We ran BEEF-vdW on Mn4FeRu3Ni4Al4 in #215 (with the lattice vectors of Mn4FeRu3Ni4Ga4) and found that its magnetic moment is 1.0 μB/atom.
We ran r²SCAN on MnRu3 in #59 (under biaxial strain of +2.4% in the (001) plane, other dimensions fixed) (remark: doubtful) and found that its magnetic moment is 0.3 μB/atom.
We ran HSEsol on OsRuFe2P4 in #6 and found that its magnetic moment is 0.2 μB/atom.
We ran LDA (VWN) on GdLa3O in #123 and found that its magnetic moment is 0.0 μB/atom.
In the lab, unstrained Ba3NiNb2O9 (P-3m1) shows a saturation moment per atom of 0.1467 μB (polycrystal, in a saturating field, 1.4 K, high-field DC magnetization). When barium nickel niobate in #164 (uniaxial [11-20] strain of -0.75%) is calculated with r²SCAN, the magnetic moment is 0.1 μB/atom.
We ran vdW-DF2 on CoRuBr6 in #12 and found that its magnetic moment is 0.4 μB/atom.
When CrHfF6 in #139 (in the ferromagnetic phase) is calculated with PBEsol+SOC, the magnetic moment is 0.5 μB/atom.
We ran optB88-vdW+U+SOC on YFe2C6 in P6/mmm (on the lattice of YFe2O6) and found that its magnetic moment is 0.8 μB/atom.
When MnNiPt6 in I4/mmm is calculated with v2-sregTM, the magnetic moment is 0.7 μB/atom.
We ran OFR2 on Pd2CrTe4 in C2/m (spins parallel) (remark: doubtful) and found that its magnetic moment is 0.4 μB/atom.
When Fe13Ge3 in #221 (uniaxial [110] strain of +0.75%) is calculated with PBEsol, the magnetic moment is 1.5 μB/atom.
When Ir3Co4 in R3m (+1% uniaxial strain along [1-100]) is calculated with PBEsol, the magnetic moment is 1.0 μB/atom.